Computed values

Ni2SnO4 in Fd-3m, #227 / rigid-ion Morse (force field) (remark: not the ground state) / Hill shear modulus: 50.86 GPa / Young's modulus (Voigt–Reuss–Hill average): 138.1 GPa / elastic stiffness constant C11: 185.5 GPa / elastic stiffness constant C12: 150.0 GPa / elastic stiffness constant C44: 99.37 GPa / frequency of the highest optical mode at Γ in the computed cell: 845.0 cm-1
BeZnGe2As4 in I-4, +0.5% uniaxial strain along [110] / PBEsol / wavenumber of the lowest-lying optical phonon at the Brillouin zone centre (negative if imaginary): 81.03 cm-1
palmierite-type Ba3Nb2O8 in R-3m, #166 / MACE-MPA-0 (machine-learned potential) / formation energy per atom: -3.00 eV atom⁻¹
A15 trichromium silicide, -2% equibiaxial strain in (111) / r2SCAN / volume: 10.9 Å3/atom [observed: unstrained Cr3Si (Pm-3n): volume 11.81 Å³/atom (diffraction)]
hawleyite (cadmium sulfide), under uniaxial strain of -0.75% in the [111] direction / Stillinger-Weber (force field) / total energy per atom referenced to zero strain: 0.487 meV per atom / tension-positive uniaxial stress: -0.838 GPa
RuAu in P-3m1, #164 / HSE06 (remark: without LO-TO splitting) / highest optical phonon frequency at Γ: 316 cm-1
BaPdInGa in R3m, #160 / PBEsol (remark: without LO-TO splitting) / highest optical phonon frequency at Γ: 176 cm-1
ZrTiPd in P4/nmm, #129 / r2SCAN / volume: 18.0 Å3/atom
BaRh3B2 in P6/mmm, #191, -1% equibiaxial strain in (0001) / HSE06 / wavenumber of the lowest-lying optical phonon at the Brillouin zone centre (negative if imaginary): 89.26 cm-1
NbV3Au4 in I4/mmm, #139 / r2SCAN (remark: doubtful: the cells may be in different spin or electronic states, so their differences needn't come from the stated change) / ΔH_mix relative to NbAu (P4/mmm) and VAu (P4/mmm): -65.34 meV per atom
Ti2NbB2 in P4/mbm, #127, at the lattice parameters of Ti2VB2 / PBEsol / average DOS within approximately ±0.2 eV of the Fermi level: 0.776 states/eV per atom
LiYS2 in I41/amd / r2SCAN / εs: 22.3
montroydite (mercuric oxide), shear strain of +3.38% between the [100] and [001] directions / PET-OMAD-S+D3(BJ) (machine-learned potential) (remark: without LO-TO splitting) / highest optical phonon frequency at Γ: 576 cm-1
AgScAu2Si2 in Amm2, #38 / r2SCAN+SOC / calculated VBM–CBM gap: 0.00 eV
Zn2HfO4 in Cmmm, #65 / LDA / volume: 11.3 Å3/atom
Ag2Na3H5 in C2/m, #12 / PBEsol / formation energy per atom: 0.13 eV atom⁻¹
delafossite copper indium oxide in R-3m, #166, under uniaxial strain of -0.75% in the [11-20] direction / AM05 / volume: 13.7 Å3/atom [observed: unstrained CuInO2 (R-3m): volume 13.60 Å³/atom (diffraction)]
NaYSeTe in I212121, #24 / PBEsol / volume: 31.3 Å3/atom
InB5P6 in R3, #146 / PBEsol / εs: 11.3
potassium tetrabromopalladate(II) (K2PdBr4) in I4/mmm, #139 / PET-OMAD-S (machine-learned potential) / volume: 33.2 Å3/atom [observed: K2PdBr4 (P4/mmm): volume 33.79 Å³/atom (diffraction)]
cubic antiperovskite Ca3GeO in Pm-3m / rev-vdW-DF2 / wavenumber of the lowest-lying optical phonon at the Brillouin zone centre (negative if imaginary): 106.8 cm-1
BaLa2Co in R3m, #160 / HSE12s / average DOS within approximately ±0.2 eV of the Fermi level: 0.844 states/eV per atom / average Fermi velocity: 3.213 10⁵ m/s
Co2Ni2GeSi in P4mm, #99 / LDA (remark: doubtful: it includes the strain energy of another functional's geometry) / formation energy per atom: -0.35 eV atom⁻¹
CsRb2Na3Sb2 in R-3m, #166 / PBEsol / CBM effective mass: 0.10 m₀
Ba2Au2SnSbGe4 in Amm2, #38 / r2SCAN / wavenumber of the lowest-lying optical phonon at the Brillouin zone centre (negative if imaginary): 51.92 cm-1
Ca4MgCdPd4 in C2/m / PBEsol / volume: 22.0 Å3/atom
ZnRh3 in I4/mmm, #139 / r2SCAN / volume: 13.6 Å3/atom
WVN in P3m1, #156 / r2SCAN / theoretical density: 12.14 g/cc / mean nearest-neighbour (NN) spacing: 2.042 Å / a-axis lattice constant: 2.920 Å / c: 4.609 Å / average distance from the W site to its 3 nearest neighbors: 2.127 Å
Fe3GaSi2 in P6/mmm, #191, -1.6% equibiaxial strain in (0001) / PET-OMat-S (machine-learned potential) / frequency of the highest optical mode at Γ in the computed cell: 459.8 cm-1 / total energy per atom referenced to zero strain: 10.44 meV per atom / average in-plane stress (σxx + σyy)/2 (tensile > 0): -7.871 GPa
epsilon-FeSi in P213, +2% biaxial strain in the (001) plane / PET-MAD-S 1.6 (machine-learned potential) / wavenumber of the lowest-lying optical phonon at the Brillouin zone centre (negative if imaginary): 194.6 cm-1
MgCdSnS3 in P3m1, #156 / PBEsol / harmonic mean of the directional hole effective masses: 0.526 m₀ / Hill shear modulus: 33.42 GPa / Young's modulus (Voigt–Reuss–Hill average): 87.17 GPa / elastic stiffness constant C11: 116.3 GPa / elastic stiffness constant C12: 49.37 GPa
InAlN2 in R-3m, #166, P = 12 GPa / PET-OMat-S (machine-learned potential) / average lattice thermal conductivity at 300 K: 17.12 W/m-K / phonon thermal conductivity κph in the plane normal to c at 300 K: 17.44 W/m-K / c-axis κ_lat at 300 K: 16.48 W/m-K / orientation-averaged phonon thermal conductivity at 300 K for isotopically pure material: 17.14 W/m-K